{"formula": "Zr₄Si₂CN", "sg": "P3̄m1", "case": "-2.25% biaxial strain parallel to (0001)", "xc": "DFT-r2SCAN", "remark": "without LO-TO splitting", "highest zone-center phonon [cm-1]": 584}
{"formula": "PtAl4Ge", "sg": "P4/mmm", "xc": "DFT-HSE06", "formation energy [eV/atom]": -0.55}
{"formula": "WCu5", "sg": "R32", "xc": "DFT-r2SCAN", "lowest optical phonon at the zone centre (negative if imaginary) [cm⁻¹]": 80.89}
{"formula": "ScSrBa₂", "sg": "P4mm", "xc": "OFR2", "volume [Å³/atom]": 47.5}
{"formula": "1T-HfS2", "sg": "P-3m1", "case": "at 6 GPa", "xc": "DFT (LDA)", "volume [Å³/atom]": 18.6}
{"formula": "VCaBr₅Cl", "sg": "P1", "xc": "DFT-r2SCAN", "remark": "doubtful: it includes the strain energy of another functional's geometry", "formation energy [eV/atom]": -1.61}
{"formula": "NaCl", "xc": "DFT-r2SCAN", "volume [Å³/atom]": 21.8, "experiment": "volume 21.99 Å³/atom (293 K, diffraction)"}
{"formula": "Cu₄PtIr₃", "sg": "P4/mmm", "xc": "DFT-PBEsol", "volume [Å³/atom]": 13.0}
{"formula": "Mg₂GeO₄", "sg": "Imma", "case": "uniaxial strain ε = -1% along [001]", "xc": "DFT-HSE06", "lowest optical phonon at the zone centre (negative if imaginary) [cm⁻¹]": 160.8}
{"formula": "TaVCN", "sg": "P6̄m2", "xc": "DFT-PBEsol", "remark": "without LO-TO splitting", "highest zone-center phonon [cm-1]": 751}
{"formula": "Ag2SnGeCl6", "sg": "R3", "xc": "DFT-PBEsol", "shear modulus (Hill average) [GPa]": 1.72, "Young's modulus (Hill average) [GPa]": 4.96, "elastic constant C11 [GPa]": 22.06, "elastic constant C12 [GPa]": 18.82, "elastic constant C13 [GPa]": 9.89}
{"formula": "BaPtH2", "sg": "R-3m", "xc": "AM05", "computed smallest direct gap [eV]": 1.516}
{"formula": "InLaPt2Al2", "sg": "P-3m1", "xc": "rev-vdW-DF2", "bulk modulus [GPa]": 105}
{"formula": "FeB", "sg": "Cmcm", "case": "[100]–[001] shear strain: +2.25%", "xc": "CHGNet 0.3.0 (machine-learned potential)", "lowest optical phonon at the zone centre (negative if imaginary) [cm⁻¹]": 133.0}
{"formula": "RbLi₂PSe₂S₂", "sg": "Fmm2", "xc": "DFT-r2SCAN", "electron effective mass [m_e]": 0.63}
{"formula": "SrNa₂GeBr₆", "sg": "R3", "xc": "PET-OMAD-S (machine-learned potential)", "shear modulus (Hill average) [GPa]": 7.37, "Young's modulus (Hill average) [GPa]": 19.84, "elastic constant C11 [GPa]": 30.25, "elastic constant C12 [GPa]": 16.92, "elastic constant C13 [GPa]": 17.87, "elastic constant C33 [GPa]": 28.58}